Calculated properties

compound, symmetry, case, theory, remark, result, measured
rhombohedral Ca4Se3, R-3m, +1.5% isotropic strain within the (11-20) plane, r2SCAN, -, "density of states within about 0.2 eV of the Fermi level 0.143 states/eV per atom; energy relative to the unstrained cell 3.221 meV/atom; mean in-plane stress, positive in tension 1.234 GPa", -
hexagonal YIrP, P-6m2, -, vdW-DF3-opt1, -, bulk modulus 144 GPa, -
monoclinic AlNi, C2/m, +1.5% isotropic strain within the (001) plane, PBEsol, -, "density of states within about 0.2 eV of the Fermi level 0.429 states/eV per atom; energy relative to the unstrained cell 5.230 meV/atom; mean in-plane stress, positive in tension 4.429 GPa", -
tetragonal PuRh2Si2, I4/mmm, +1% isotropic strain within the (100) plane, TASK, not the ground state, density of states within about 0.2 eV of the Fermi level 0.917 states/eV per atom; spin polarisation near the Fermi level 63.08 %; largest spin moment on one atom 5.344 μB, -
trigonal Se, -, "+4.5% [11-20] uniaxial strain, lateral dimensions fixed", vdW-DF2, -, "energy relative to the unstrained cell 1.936 meV/atom; uniaxial stress, positive in tension 0.747 GPa", -
monoclinic AgAuGeO2, C2/c, -, B1WC, -, calculated smallest direct gap 1.794 eV, -
tetragonal AuHg4, I4/m, -, PBEsol, doubtful: it relaxed to a cell whose proportions differ from the given one's by over 8%, volume 22 Å³ per atom, -
orthorhombic SnGe2SiO8, Cmmm, uniaxially strained by +1.6% along [010], LDA, -, mean electron mass 0.25 electron masses, -
PbTaNbO6, P-1, P-1 order with 67% unlike pairs, TASK, -, calculated band gap 3.6 eV, -
hexagonal Zr4O2SbS, P-6m2, strained +2.25% in shear between [0001] and [1-100], r2SCAN, -, density of states within about 0.2 eV of the Fermi level 0.485 states/eV per atom; energy relative to the unstrained cell 1.944 meV/atom; shear stress 1.712 GPa, -
Y2RePt3Si4, P-4m2, +3% biaxial strain in the (001) plane, HSE06, -, volume 18 Å³ per atom, -
rhombohedral As2SSe2, R-3m, uniaxially strained by -1.2% along [11-20], HSE06+D3, -, mean electron mass 0.16 electron masses, -
Ti2WAl2, C2/m, -2.4% biaxial strain in the (001) plane, r2SCAN, -, volume 15 Å³ per atom, -
Sc3AsS3, Cm, -, GW (G0W0@r2SCAN), -, calculated band gap 3.0 eV, -
Mg2TiO4, Imma, -0.8% biaxial strain in the (010) plane, r2SCAN, -, volume 11 Å³ per atom, -
open-framework Si (Si24), -, uniaxially strained by +0.8% along [001], GFN1-xTB (tight binding), doubtful: the result may have an error that comes from the set-up or the analysis, mean electron mass 0.41 electron masses, unstrained Si (phase not stated): electron mass 0.19 m_e (smallest effective mass)
orthorhombic UAs2, Pnma, -, HSE06, -, density of states within about 0.4 eV of the Fermi level 0.125 states/eV per atom; spin polarisation near the Fermi level 36.75 %; largest spin moment on one atom 1.896 μB, "UAs2 (tetragonal, P4/nmm): ordered moment 1.6 μB (for U, neutron diffraction)"
chalcopyrite CuInS2, I-42d, at a pressure of 1.5 GPa, PBEsol, -, volume 20 Å³ per atom, CuInS2 (I-42d) at ambient pressure: volume 21.04 Å³/atom (diffraction)
orthorhombic TaMoWReSe8, Pmm2, -, HSE06+D3(BJ), -, calculated band gap 0.0 eV, -
orthorhombic In4GaB2P7, Imm2, "+3% biaxial strain parallel to (010), zero out-of-plane strain", PBEsol, -, onset of strong absorption (10 per μm) 1.823 eV; reflectance at 589 nm 41.50 %; refractive index at 589 nm 4.430; extinction coefficient at 589 nm 0.896; refractive index at 193 nm 1.181; extinction coefficient at 193 nm 2.474, -
tetragonal Sc3CoZn2, P4/mmm, -, vdW-DF-cx, -, volume 17 Å³ per atom, -
monoclinic PbVO3, P21/m, moments aligned ferromagnetically, r2SCAN, -, energy of formation -2.1 eV per atom, -
tetragonal NpTe2, P4/nmm, -, r2SCAN+SOC, -, "density of states within about 0.2 eV of the Fermi level 0.318 states/eV per atom; largest spin moment on one atom 3.806 μB; largest orbital moment on one atom, in size 1.447 μB", -
orthorhombic CoPd5, Cmmm, -, TM, -, density of states within about 0.2 eV of the Fermi level 1.193 states/eV per atom; spin polarisation near the Fermi level -49.54 %; largest spin moment on one atom 2.166 μB, -